As measured, ScPt3 (Pm-3m) has a formation enthalpy of -380 kJ/mol. We ran PBE on L12 ScPt3 in Pm-3m, cubic and found that its formation energy from the elements is -1.04 eV per atom. We ran MACE-MPA-0 (machine-learned potential) on PtNi3Al4 in R3, rhombohedral and found that its formation energy from the elements is -0.73 eV per atom. We ran r2SCAN on Cs2BrI in P4/mmm and found that its formation energy from the elements is -2.00 eV per atom. When NdFe2Al10 in Cmcm, orthorhombic is calculated with PBE, the formation energy from the elements is -0.35 eV per atom. When Pd3AgCoIn in P3m1 is calculated with MACE-MPA-0 (machine-learned potential), the formation energy from the elements is -0.11 eV per atom. We ran PBE on Zr3Ti2Ge3 in P6_3/mcm, hexagonal (remark: doubtful: it includes the strain energy of another functional's geometry) and found that its formation energy from the elements is -0.80 eV per atom. When BaRu2 in P6/mmm, hexagonal is calculated with PBE, the formation energy from the elements is 0.41 eV per atom. We ran r2SCAN on TaNbC2 in P-6m2 (remark: doubtful: it includes the strain energy of another functional's geometry) and found that its formation energy from the elements is -0.57 eV per atom.